Simulation summary

At the LAK level, Fe4MgNiO8 [R3m, no. 160] (ε_biax = -2.4% in the (0001) plane, all other strains zero) (remark: not the ground state) shows a net magnetization of 1.57 μB per atom. Experiment gives Fe4MgNiO8 (alloy, Fd-3m) a saturation moment per atom of 0.2132 μB (nanostructure, 5 K, SQUID saturation magnetization).
According to PET-OMat-S (machine-learned potential), Sb2ScAlO6 [C2/m] (remark: without LO-TO splitting) has an ω_max(Γ) of 813 cm⁻¹.
At the LDA level, GeO4Ti [P2_1, no. 4] (remark: doubtful) shows a crystal density of 3.152 g/cm^3, a unit-cell parameter a of 5.502 angstrom, a unit-cell parameter b of 4.895 angstrom and a c-axis length of 7.218 angstrom.
At the PBE+D3(BJ) level, W3MoSe8 [P-6m2] (-2% biaxial strain in the (0001) plane) shows an effective mass of electrons of 0.43 m_0.
At the PBE level, beta′-AuZn (-1% biaxial strain parallel to (001)) (remark: without LO-TO splitting) shows an ω_max(Γ) of 133 cm⁻¹.
At the LDA level, MoS2Se2Ti [P3m1, no. 156] (remark: doubtful) shows an average DOS within approximately ±0.2 eV of the Fermi level of 0.226 states/eV per atom.
According to rev-vdW-DF2, BrClPt [Cc, no. 9] (ε_biax = +1.5% in the (010) plane, all other strains zero) has an orientationally averaged effective hole mass (harmonic average) of 1.763 m_0, a strain energy of 1.705 meV atom⁻¹ and an average in-plane normal stress (+ tensile, − compressive) of 0.872 GPa.
According to PBE+U, B4Gd2O9 [P-1, no. 2] has a calculated k-mesh bandgap (can be wider than the actual bandgap, values under 0.1 eV given as 0) of 5.27 eV.
At the r2SCAN level, Ge2Se3Sn2Te [P4/mmm, no. 123] shows a ΔEf of -0.19 eV atom⁻¹.
At the MACE-MPA-0 (machine-learned potential) level, Si3Ta2Zr [P-3m1, no. 164] shows a GH of 81.21 GPa, an E_VRH of 200.6 GPa, an elastic stiffness constant C11 of 220.8 GPa, an elastic stiffness constant C12 of 43.34 GPa, an elastic stiffness constant C13 of 102.7 GPa and an elastic stiffness constant C33 of 202.6 GPa.
According to PBE, wurtzite MgTe [P6_3mc, no. 186] has an orientationally averaged effective hole mass (harmonic average) of 0.455 m_0.
At the PBEsol level, MgO6Si2Zn [R3, no. 146] (+1% biaxial strain parallel to (10-10)) shows a c-axis length of 13.84 angstrom, a crystal density of 4.429 g/cm^3, a mean distance to the closest neighbouring atom of 1.823 angstrom, a shortest O–neighbor distance in the first coordination shell of 1.766 angstrom, a longest O–neighbour distance in the first coordination sphere of 2.025 angstrom and a strain perpendicular to the (10-10) plane of -0.557 %.